According to DFT (r2SCAN), tetragonal RbZnGaSb2O8 (P4_2/m) (face: (1 2 2)) has a contribution of {122} to the surface area of the equilibrium crystal shape (ECS) of 14 %.

According to DFT (r2SCAN), Mn8Pt7Be (I4/mmm) has a ρ_calc of 13.08 g/cm3, a ΔE vs. competing phases of 58 meV atom⁻¹, an atomization energy per atom of 4.98 eV/atom and a density of states at the Fermi level of 0.31 per eV per atom.

According to DFT (r2SCAN), Ti2Pd5 (C2/c) has a ΔEf of -0.56 eV/atom.

According to HSE06+D3, trigonal HgCd3Cl4F4 (P-3m1) has a calculated bandgap of 3.62 eV.

According to r2SCAN+rVV10, the (02-21) surface plane of rhombohedral (CS2)(S12) (R-3m) has a surface energy σ of 0.16 J m-2.

At the DFT (r2SCAN) level, HfAs2 (Pnnm) shows a ρ_calc of 9.46 g/cm3, a ΔE vs. competing phases of 43 meV atom⁻¹, an atomization energy per atom of 4.86 eV/atom and a density of states at the Fermi level of 0.08 per eV per atom.

At the hybrid DFT (HSE06) level, Rb2Th4SbO4(AsO4)5 (C2) shows a calculated bandgap of 5.37 eV.

According to DFT (r2SCAN), the (310) surface plane of rutile-type silicon dioxide has a surface energy σ of 1.66 J m-2. Measurements on SiO2 (amorphous) find a mean surface energy of 0.259 J/m² (296 K, surface enthalpy, dried precipitated silica gel, heat of solution calorimetry).

According to hybrid DFT (HSE06), fischesserite (Ag3AuSe2) has a calculated Eg^dir of 0.93 eV and a calculated fundamental gap including spin–orbit effects of 0.95 eV. In experiments on Ag3AuSe2 (I4132), the band gap is 0.9 eV (powder, diffuse reflectance).

At the DFT (r2SCAN) level, the (110) surface of Cd15Zn16AlPTe31 (P1) shows a surface energy σ of 0.30 J m-2.

According to the study of a defect (r2SCAN+rVV10, against HSE06's band edges), a H interstitial defect in hexagonal boron monoselenide (BSe) (P6_3/mmc) has a defect formation energy (DFE) with EF at the center of the band gap, under defect-favoring growth conditions of 2.28 eV.

According to DFT (r2SCAN), the (110) surface plane of monoclinic CaAl2SiO6 (C2) has a surface energy σ of 1.09 J m-2.

At the DFT (r2SCAN) level, monoclinic MnSiTe3 (C2/m) shows a mean atomic volume of 29.7 Å3/atom.

According to r2SCAN+rVV10, hexagonal Pb2Sc5Ti2N6 (P6_3/mmc) has a ρ_calc of 6.74 g/cm3, an atomization energy per atom of 6.14 eV/atom and a density of states at the Fermi level of 0.244 per eV per atom.

At the DFT (r2SCAN) level, a He interstitial defect in hexagonal KHf2N3 (P6_3/mmc) shows a binding energy (BE) of one additional He atom of -1.11 eV, a relaxation volume of one He interstitial of 3.0 Å³ and a change in total magnetic moment of the cell on adding one He atom of 0.00 μB.

At the hybrid DFT (HSE06) level, triclinic NaSrPaZrO6 (P-1) shows a calculated Eg^dir of 5.45 eV and a calculated fundamental gap including spin–orbit effects of 5.09 eV.

At the the study of adsorption in HSE06+D4 (starting from r2SCAN's structures) level, the (0001) surface plane of rhombohedral IrCu (R-3m) shows an energy change on hydrogen adsorption using the HSE06 hybrid functional with Grimme's D4 dispersion of -0.49 eV, a HSE06-D4 adsorption energy of CO of -1.13 eV and a difference in adsorption energies (H minus CO) at the HSE06-D4 level of 0.64 eV.

At the DFT (r2SCAN) level, cubic RbBaScMoO6 (F-43m) shows a total magnetic moment per atom of 0.00 μB/atom.

At the RPBE level, CaAuSb (P63mc) (compare: elements) shows an Eg (RPBE) of 0.00 eV.

According to DFT (r2SCAN), C40 tantalum disilicide (P6_222) has a ΔEf of -0.46 eV/atom. Experimentally, it has a formation enthalpy of -119.3 kJ/mol (hexagonal).

According to r2SCAN+rVV10, the (10-14) surface plane of rhombohedral ordered Mg0.5Hg0.5Te (R3m) has a surface energy σ of 0.40 J m-2.

At the DFT (r2SCAN) level, tetragonal Ca8Sb4H2IBr (I422) shows a mean atomic volume of 32.0 Å3/atom.

At the DFT (r2SCAN) level, orthorhombic YbPtZnGa (Pnma) shows an incompressibility of 88 GPa.

According to DFT (r2SCAN), the (130) surface of Be3GePN5 (Pna21) (remark: may be polar) has a surface energy σ of 2.01 J m-2.